Calculated properties

| compound | symmetry | case | method | remark | result | expt. |
|---|---|---|---|---|---|---|
| rock-salt NaBr | - | - | DFT-PBEsol | - | lattice constant a 5.916 Å; density 3.301 g/cm³; mean distance to the nearest neighbour 2.958 Å; shortest distance between two atoms 2.958 Å | a = 5.973 Å (cubic, 298 K, asymmetric X-ray film method), density = 3.203 g/cm³ (rock salt, 298 K, X-ray density) |
| GaPtCa | Pnma, No. 62 | - | DFT-r2SCAN | - | lattice constant a 7.094 Å; lattice constant b 4.419 Å; lattice constant c 7.580 Å; density 8.522 g/cm³; mean distance to the nearest neighbour 2.722 Å; shortest distance between two atoms 2.595 Å | a = 7.184, b = 4.429, c = 7.595 Å (diffraction, on the paper's own axes) |
| W₂TaC₃ | Pm, No. 6 | - | DFT-r2SCAN | - | lattice constant a 2.958 Å; lattice constant b 2.851 Å; lattice constant c 7.827 Å; density 14.98 g/cm³; mean distance to the nearest neighbour 2.208 Å; mean distance from C to its 6 nearest neighbours 2.225 Å | - |
| FeNi | P-6m2, No. 187 | - | DFT-PBEsol | - | lattice constant a 2.468 Å; lattice constant c 4.060 Å; density 8.878 g/cm³; mean distance to the nearest neighbour 2.468 Å; shortest distance between two atoms 2.468 Å | FeNi (tetrataenite, P4/mmm): density = 8.28 g/cm³ |
| VTaC | P3m1, No. 156 | - | DFT-PBE | - | lattice constant a 3.025 Å; lattice constant c 4.743 Å; density 10.77 g/cm³; mean distance to the nearest neighbour 2.097 Å; shortest distance between two atoms 2.056 Å | - |
| Pt₂GeSi | Pmn2₁, No. 31 | - | DFT-PBEsol | - | lattice constant a 3.626 Å; lattice constant b 5.707 Å; lattice constant c 6.015 Å; density 13.10 g/cm³; mean distance to the nearest neighbour 2.461 Å; shortest distance between two atoms 2.424 Å | - |
| LaRbS₂ | R-3m, No. 166 | phosphorus substituting for sulfur (P_S), 1 out of 14 | DFT-r2SCAN | - | lattice constant a 4.338 Å; lattice constant c 22.91 Å; mean distance from the doped site to its 3 nearest neighbours 2.994 Å; change in volume per atom 0.691 % | - |
| AlBP₂ | R3m, No. 160 | - | DFT-PBE | - | lattice constant a 3.537 Å; lattice constant c 17.93 Å; density 2.557 g/cm³; mean distance to the nearest neighbour 2.090 Å; mean distance from Al to its 4 nearest neighbours 2.302 Å | - |
| SiGe₃C₄ | P-43m, No. 215 | - | DFT-r2SCAN | - | lattice constant a 4.516 Å | - |
| TiWTa₂Si₄ | Pmm2, No. 25 | molybdenum substituting for tantalum (Mo_Ta) (next to 6 Si, 2 Ta and 4 W), 1 out of 8 | DFT-PBE | - | lattice constant a 3.003 Å; lattice constant b 7.936 Å; lattice constant c 5.186 Å; mean distance from the doped site to its 12 nearest neighbours 2.781 Å; change in volume per atom -0.382 % | - |
| Ge5Si7 | P3m1 | Ga substituting for Si (site 6 of 7), 1 in 21 | DFT-PBE | - | lattice constant a 3.950 Å; lattice constant c 19.32 Å; mean distance from the doped site to its 4 nearest neighbours 2.435 Å; change in volume per atom 0.414 % | - |
| In2Ga2S3Se | P3m1 | under +1.5% of biaxial strain in the (0001) plane | PBE+D3(BJ) | - | lattice constant a 3.821 Å; lattice constant c 15.84 Å | - |
| delafossite InCuO₂ | R-3m, No. 166 | fluorine substituting for oxygen (F_O), 1 out of 14 | DFT-PBEsol | - | lattice constant a 3.319 Å; lattice constant c 17.39 Å; mean distance from the doped site to its nearest neighbour 1.881 Å; change in volume per atom 2.189 % | - |
| Ga₂CoRu | P4/mmm, No. 123 | - | DFT (LDA) | - | lattice constant a 2.911 Å; lattice constant c 5.762 Å; density 10.18 g/cm³; mean distance to the nearest neighbour 2.496 Å; shortest distance between two atoms 2.480 Å | - |
| Mg2TiSiO6 | R3 | In substituting for Si, 1 in 4 | DFT-PBEsol | - | lattice constant a 4.988 Å; lattice constant c 13.78 Å; mean distance from the doped site to its 6 nearest neighbours 2.127 Å; change in volume per atom 4.342 % | - |
| HgZnSSe | Pmm2, No. 25 | in-plane biaxial strain of +3%, (001)-oriented, i.e. {001} in the tetragonal setting | DFT-PBEsol | - | lattice constant a 4.137 Å; lattice constant b 4.195 Å; lattice constant c 5.576 Å | - |
| NbWSe₂Te₂ | P3m1, No. 156 | bismuth substituting for niobium (Bi_Nb), 1 out of 4 | PBE+D3(BJ) | - | lattice constant a 3.503 Å; lattice constant c 13.32 Å; mean distance from the doped site to its 6 nearest neighbours 2.914 Å; change in volume per atom 3.792 % | - |
| clausthalite (PbSe) | - | - | DFT-PBEsol | - | lattice constant a 6.102 Å; density 8.368 g/cm³; mean distance to the nearest neighbour 3.051 Å; shortest distance between two atoms 3.051 Å | a = 6.124 Å (cubic, 299 K), density = 8.3 g/cm³ |
| NbTaSSe₃ | P3m1, No. 156 | antimony substituting for tantalum (Sb_Ta), 1 out of 4 | PBE+D3(BJ) | - | lattice constant a 3.453 Å; lattice constant c 12.15 Å; mean distance from the doped site to its 6 nearest neighbours 2.759 Å; change in volume per atom 3.964 % | - |
| GdN | - | film with its surfaces parallel to the (001) planes, film thickness ~10 Å | DFT-PBE | - | lattice constant a 3.525 Å; mean distance to the nearest neighbour 2.364 Å; height between the outermost atoms 7.359 Å | - |
| face-centered cubic K | - | - | DFT-PBEsol | doubtful | lattice constant a 6.571 Å; mean distance to the nearest neighbour 4.647 Å; mean distance from K to its 12 nearest neighbours 4.647 Å | - |
| AlCu | R-3m | Mn substituting for Cu, 1 in 16 | DFT (LDA) | - | lattice constant a 2.718 Å; lattice constant c 12.09 Å; mean distance from the doped site to its 12 nearest neighbours 2.634 Å; change in volume per atom -0.487 % | - |
| AlGaIn₂O₆ | P-6m2, No. 187 | magnesium substituting for indium (Mg_In), 25% Mg doping | DFT-PBEsol | - | lattice constant a 3.280 Å; lattice constant c 11.88 Å; mean distance from the doped site to its 6 nearest neighbours 2.138 Å; change in volume per atom -1.631 % | - |
| ZnCdO₂ | P3m1, No. 156 | nitrogen substituting for oxygen (N_O) (site 2 of 8), 12.5% N doping | DFT-r2SCAN | - | lattice constant a 3.373 Å; lattice constant c 22.81 Å; mean distance from the doped site to its 4 nearest neighbours 2.020 Å; change in volume per atom -0.166 % | - |
| 9R Li | - | substitutional scandium (Sc_Li) (site 2 of 2), 1 out of 48 | DFT-PBEsol | - | lattice constant a 3.076 Å; lattice constant c 22.41 Å; mean distance from the doped site to its 12 nearest neighbours 3.112 Å; change in volume per atom -0.044 % | - |
| Ta2Nb2C3 | R3m | - | DFT-PBEsol | - | lattice constant a 3.111 Å; lattice constant c 30.49 Å | - |
| Al₃GaP₂Sb₂ | R3m, No. 160 | - | DFT-PBE | - | lattice constant a 4.151 Å; lattice constant c 40.80 Å | - |
| Al2GaP2As | Imm2 | - | DFT-PBE | - | lattice constant a 3.949 Å; lattice constant b 3.950 Å; lattice constant c 16.72 Å; density 3.317 g/cm³; mean distance to the nearest neighbour 2.406 Å; shortest distance between two atoms 2.392 Å | - |
| GeBi3SbSe7 | P3m1 | - | r2SCAN+rVV10 | - | lattice constant a 4.089 Å; lattice constant c 22.73 Å | - |
| Al₃NiRhIr | P4mm, No. 99 | - | DFT-PBE | - | lattice constant a 2.976 Å; lattice constant c 8.908 Å; density 9.150 g/cm³; mean distance to the nearest neighbour 2.561 Å; mean distance from Ir to its 14 nearest neighbours 2.770 Å | - |
| Nb₃Ta₃C₂N₄ | Pm, No. 6 | - | DFT-PBE | - | lattice constant a 5.223 Å; lattice constant b 5.868 Å; lattice constant c 5.300 Å; β of the conventional cell 119.5 ° | - |
| ZnCo₃Si₅ | P3m1, No. 156 | - | DFT-PBE | - | lattice constant a 3.797 Å; lattice constant c 9.592 Å; density 5.304 g/cm³; mean distance to the nearest neighbour 2.320 Å; shortest distance between two atoms 2.286 Å | - |